Computed values

Task: estimate the GGA-PBEsol result for the Co-Ni-Al compound CoNi₅Al₂ (#139).
Answer: formation energy -0.39 eV per atom

Q: What does HSE06 give for Ga₂SnTe (gallium tin telluride) (#122) (-1.5% uniaxial strain along [100])?
A: The calculated smallest direct gap is 0.622 eV.

Task: estimate the HSE06 result for MnIn₂SnO₆ (manganese indium tin oxide) (#146).
Answer: largest spin moment on one atom 4.582 μB

Q: What does MACE-MPA-0 (machine-learned potential) give for HfZrW₂Si₂ (hafnium zirconium tungsten silicide) (#38)?
A: The formation energy is -0.17 eV per atom.

Q: What does r²SCAN give for the Ru-Ni-Pt-Pd compound RuNi₂Pt₂Pd (#123) (remark: doubtful: the cells may be in different spin or electronic states, so their differences needn't come from the stated change)?
A: The spin polarisation near the Fermi level is -44.31 %.

Task: estimate the LDA result for KB₂BiO₆ (#148) (remark: doubtful: it includes the strain energy of another functional's geometry).
Answer: formation energy -2.10 eV per atom

Task: estimate the HSE06 result for K₂CuAuI₆ (potassium copper gold iodide) (#139).
Answer: density 4.473 g/cm³, mean distance to the nearest neighbour 2.895 Å, lattice constant a 8.233 Å, lattice constant c 12.05 Å and mean distance from the K site to its 12 nearest neighbours 4.183 Å

Task: estimate the MGGAC result for MgMnCl₄ (magnesium manganese chloride) (#10) (remark: doubtful).
Answer: mean electron effective mass 2.06 electron masses

Q: What does r²SCAN+D3(BJ) give for C₇H₈O₂Te (#2) (remark: doubtful)?
A: The hole mass (harmonic mean over directions) is 2.255 m_e.

Q: What does GGA-PBEsol give for Rh2Co (Cm) (spins 120° spiral)?
A: The largest spin moment on one atom is 1.477 μB and the density of states within about 0.4 eV of the Fermi level is 1.746 states/eV per atom.

Task: estimate the LDA result for Al₂ZnSnN₄ (aluminum zinc tin nitride) (#6).
Answer: volume 11.7 Å³ per atom

Q: What does GGA-PBEsol give for the Sc-Au-Al compound Sc₂AuAl₃ (#156)?
A: The volume is 18.0 Å³ per atom.

Task: estimate the revTPSS result for HfMgTi2Sb2 (I4mm) (remark: doubtful: it includes the strain energy of another functional's geometry).
Answer: formation energy -0.45 eV per atom

Q: What does GGA-PBEsol give for Sr₂CdSeO₆ (#225) (remark: doubtful)?
A: The hole mass (harmonic mean over directions) is 1.191 m_e.

Task: estimate the optPBE-vdW result for Ni₃Pt₅Si₄ (nickel platinum silicide) (#121) (I-42m order with 58% unlike pairs).
Answer: density of states within about 0.4 eV of the Fermi level 0.459 states/eV per atom and energy relative to the I-42m order with 75% unlike pairs 25.15 meV/atom

Q: What does HSE06 give for chalcopyrite CdGeAs₂ (#122) (-3.6% biaxial strain in the (100) plane, other dimensions held)?
A: The calculated band gap is 0.89 eV.
Experiment gives unstrained CdGeAs2 (I-42d) a band gap of 0.53 eV.